Q: What does HSE12s give for Sc$_{5}$PtPd$_{2}$ (Fmmm)?
A: The density of electronic states g(E) within roughly 0.4 eV on either side of the Fermi level is 0.824 states/eV per atom.

Q: What does HSE give for Na$_{2}$CdSiSe$_{2}$S$_{2}$ (C2)?
A: The average Se nearest-neighbor distance is 2.291 Å and the average S nearest-neighbor distance is 2.132 Å.

Q: What does HSE give for the (001) facet of ZrTiGe (I4/mmm) (t$_{film}$ = 7.4 Å) (remark: doubtful: it includes the strain energy of another functional's geometry)?
A: The surface formation energy is 1.74 J m⁻².

Task: estimate the r²SCAN result for a Cd-for-Ga substitution (CdGa) in Mg$_{6}$ZnGa (Amm2) (1-in-8 replacement).
Answer: cell length a 4.892 Å, length of lattice vector b 6.319 Å, unit cell dimension c 10.48 Å, mean dopant-site bond length (CN = 12) 3.092 Å and change in cell volume per atom 0.400 %

Q: What does r²SCAN give for neutral Ta on the W site (TaW) in Ta$_{2}$WSi$_{2}$ (P4/mbm) (30-site supercell)?
A: The mean outward relaxation of the nearest neighbours around the defect is 0.030 Å and the maximum host-atom displacement is 0.030 Å.

Task: estimate the GGA-PBEsol result for Hg$_{3}$Mg$_{2}$S$_{4}$Se (Imm2).
Answer: volume 20.0 Å3/atom

Task: estimate the GGA-PBEsol result for Mn$_{2}$IrO$_{4}$ (Cmmm).
Answer: enthalpy of formation -1.06 eV atom⁻¹

Task: estimate the HISS result for the (100) facet of FeCoPtNi (I$\bar{4}$m2) (t$_{film}$ = 5.5 Å) (remark: doubtful: the cells may be in different spin or electronic states, so their differences needn't come from the stated change).
Answer: total magnetic moment per atom 1.65 Bohr magnetons per atom

Task: estimate the GGA-PBEsol result for Ru$_{3}$NiAl$_{6}$ (Amm2).
Answer: compression modulus 179 GPa

Task: estimate the OFR2 result for Hf3Nb3CoSb2 (P-62m).
Answer: volume 18.8 Å3/atom

Task: estimate the LDA result for the (0001) surface of Mn3Ni (P63/mmc) (7.8 Å film).
Answer: density of electronic states g(E) within roughly 0.2 eV on either side of the Fermi level 0.932 states/eV per atom

Task: estimate the r²SCAN result for the (10$\bar{1}$0) facet of TaReSi (P$\bar{6}$2m) (t$_{film}$ = 17.8 Å).
Answer: calculated bandgap 0.00 eV
In the lab, bulk TaReSi (Ima2) shows a band gap of 0 eV (a metal, no gap).